Simulation summary

Ga2B3N5 (Cm), neutral N vacancy (site 2 of 5), 30-atom cell
functional: HSE06
calculated maximum bandgap in the neighbourhood of the Fermi energy: 1.804 eV
calculated energy gap between occupied and unoccupied states: 1.027 eV
net spin magnetic moment per cell: 1 Bohr magnetons
largest on-site spin moment: 0.168 Bohr magnetons

CuFeI₄ (C2, No. 5), point defect Vac(I)⁰ (site 2 of 2), calculated in a cell of 36 atoms
functional: HSE06
remark: doubtful
calculated maximum bandgap in the neighbourhood of the Fermi energy: 1.388 eV

B3 beryllium telluride, point defect Br(Te), substitution level 1/27
functional: vdW-DF-cx
calculated maximum bandgap in the neighbourhood of the Fermi energy: 1.832 eV
calculated energy gap between occupied and unoccupied states: 0.000 eV
measured: undoped BeTe (F-43m): band gap 2.8 eV

Mg2Si (Fm-3m), Lu substituting for Mg, 1 in 32
functional: PBEsol
calculated maximum bandgap in the neighbourhood of the Fermi energy: 0.277 eV
calculated energy gap between occupied and unoccupied states: 0.000 eV
measured: undoped Mg2Si (antifluorite, Fm-3m): band gap 0.77 eV (0 K, indirect)

GeSb4STe6 (P-3m1), Cd substituting for Sb (next to 6 Te), 1 in 16
functional: rVV10
calculated maximum bandgap in the neighbourhood of the Fermi energy: 0.316 eV
calculated energy gap between occupied and unoccupied states: 0.000 eV

H₂CuSe₂O₆ (P2₁/c, No. 14), point defect Bi(Cu), substitution level 1/4
functional: PBE0
remark: not the ground state
calculated maximum bandgap in the neighbourhood of the Fermi energy: 2.597 eV
net spin magnetic moment per cell: 2 Bohr magnetons
largest on-site spin moment: 0.614 Bohr magnetons

AlSeI (C2/m, No. 12), point defect Te(I), substitution level 1/12
functional: HSE06+D3(BJ)
remark: doubtful
calculated maximum bandgap in the neighbourhood of the Fermi energy: 1.456 eV

alpha-silver aluminium oxide, point defect Ga(Al), substitution level 1/7
functional: PBEsol
calculated maximum bandgap in the neighbourhood of the Fermi energy: 1.396 eV
calculated energy gap between occupied and unoccupied states: 1.396 eV
measured: undoped AgAlO2 (3-layer polytype, R-3m): band gap 3.2 eV (powder, diffuse reflectance)